Computed values

Co [Fm3̄m, no. 225] by GGA-PBEsol => D(E) averaged from about 0.4 eV below to about 0.4 eV above EF 1.136 states/eV per atom, near-EF spin polarization -61.25 %, arithmetic mean of the Voigt and Reuss shear moduli 111.5 GPa, VRH-averaged elastic modulus E 289.1 GPa, elastic tensor component C11 322.5 GPa, elastic tensor component C12 192.7 GPa [experimental value: Young's modulus 199.7 GPa (β (fcc), 298 K), C11 225 GPa (298 K), C12 160 GPa (298 K); Co (P63/mmc): shear modulus 77.47 GPa (averaged experimental value referred to 0 K)]
ZrBeSi [P6₃/mmc, no. 194], (112̄0) slab, film 5.6 angstroms in thickness by GGA-PBEsol => WF 4.41 eV